Computed values

Formula  Space group  System  Theory  Volume per atom [Å^3/atom]  measured
MgHfPtZn  F-43m  -1.5% biaxial strain in the (001) plane  DFT-r2SCAN  17  -
VMoCr2N4  P3m1, No. 156  +2.4% biaxial strain in the (0001) plane  DFT-r2SCAN  9  -
cinnabar-type CdTe  P3121  -0.5% uniaxial strain along [1-100]  DFT-HSE06  31  unstrained CdTe (F-43m): volume = 34.01 Å³/atom (diffraction)
TlWOBr4  C2/m, No. 12  +1.6% biaxial strain in the (100) plane  rVV10  27  -
distrontium copper trioxide  Immm, No. 71  -1% biaxial strain in the (010) plane  DFT (LDA)  14  unstrained Sr2CuO3 (Immm): volume = 14.54 Å³/atom (diffraction)
As2SSe2  R-3m, No. 166  -  SevenNet-l3i5+D3(BJ) (machine-learned potential)  21  -
Al2HgSe2Te2  C2, No. 5  -  DFT-PBEsol  29  -
SnSe2O6  P2_1/c, No. 14  -  DFT-HSE06  15  -